Simulation summary

tetragonal AlIrTcTa in P4_2/mmc, no. 131
functional: DFT (PBEsol)
volume: 14.7 Å³/atom

trigonal Cs3ClBr2 in P-3m1, no. 164
functional: DFT (PBEsol)
volume: 44.6 Å³/atom

trigonal SnY3Mg2 in P-3m1, no. 164, (0001) biaxial strain, ε = -1.2%
functional: SevenNet-0 (machine-learned potential)
volume: 27.0 Å³/atom

rhombohedral platinum sesquisulfide in R-3m, no. 166, P = 3 GPa
functional: r2SCAN+D3(BJ)
volume: 16.9 Å³/atom

tetragonal Ga2CuAuLa in P4/nmm, no. 129, (001) biaxial strain, ε = +0.5%
functional: DFT (r2SCAN)
volume: 19.5 Å³/atom

monoclinic CuYSe2 in C2/m, no. 12
functional: HSE12s
volume: 23.7 Å³/atom

orthorhombic LiCo2Zr2 in Immm, no. 71, [010] axis strained uniaxially by -1%
functional: MS2
volume: 15.2 Å³/atom

CaH2 in P42/mnm
functional: DFT (PBEsol)
volume: 15.2 Å³/atom
expt.: CaH2 (Pnma): volume = 11.98 Å³/atom (diffraction)

CClN in Pmmn
functional: r2SCAN+D3(BJ)
volume: 19.6 Å³/atom
expt.: volume = 21.63 Å³/atom (diffraction)

monoclinic C2I4O2Pt2 in C2/c, no. 15, P = 6 GPa
functional: r2SCAN+rVV10
volume: 22.1 Å³/atom

D019 SnV3
functional: DFT (r2SCAN)
volume: 15.4 Å³/atom
expt.: volume = 15.99 Å³/atom (diffraction)

trigonal W2HfSe8 in P-3m1, no. 164
functional: HSE06+D3
volume: 29.7 Å³/atom

NaTaF6 in P42/mcm
functional: PET-MAD-S 1.6 (machine-learned potential)
volume: 13.7 Å³/atom

cubic scandium dodecaboride
functional: PET-OMat-S (machine-learned potential)
volume: 7.8 Å³/atom
expt.: volume = 7.80 Å³/atom (diffraction)

rhombohedral Al3In5P4Sb4 in R3m, no. 160
functional: PET-OMat-S+D3(BJ) (machine-learned potential)
volume: 27.8 Å³/atom

ilmenite-type zinc tin trioxide in R-3, no. 148
functional: DFT (PBEsol)
volume: 11.5 Å³/atom

tetragonal Ni8Nb in I4/mmm, no. 139, (100) biaxial strain, ε = -0.75%
functional: SevenNet-l3i5 (machine-learned potential)
volume: 11.4 Å³/atom

Pd8Li in I4/mmm
functional: DFT (PBEsol)
volume: 14.3 Å³/atom

orthorhombic NiPd6Co2 in Fmmm, no. 69, (001) biaxial strain, ε = -1.5%
functional: DFT (PBEsol)
volume: 13.1 Å³/atom

orthorhombic CH3Cl in Cmc2_1, no. 36, P = 3 GPa
functional: PET-OMAD-S+D3(BJ) (machine-learned potential)
volume: 9.0 Å³/atom

tetragonal Mo5Ta2 in I4/mmm, no. 139
functional: vdW-DF3-opt1
volume: 16.0 Å³/atom

Ba2Cu3O5 in Cmmm
functional: DFT (r2SCAN)
volume: 15.0 Å³/atom

orthorhombic CoTiSi in Pnma, no. 62, (001) biaxial strain, ε = -0.8%
functional: DFT (PBEsol)
volume: 12.5 Å³/atom

monoclinic Mg2Ba in C2/c, no. 15
functional: PET-MAD-S 1.6 (machine-learned potential)
volume: 36.4 Å³/atom
expt.: Mg2Ba (P63/mmc): volume = 34.16 Å³/atom (diffraction)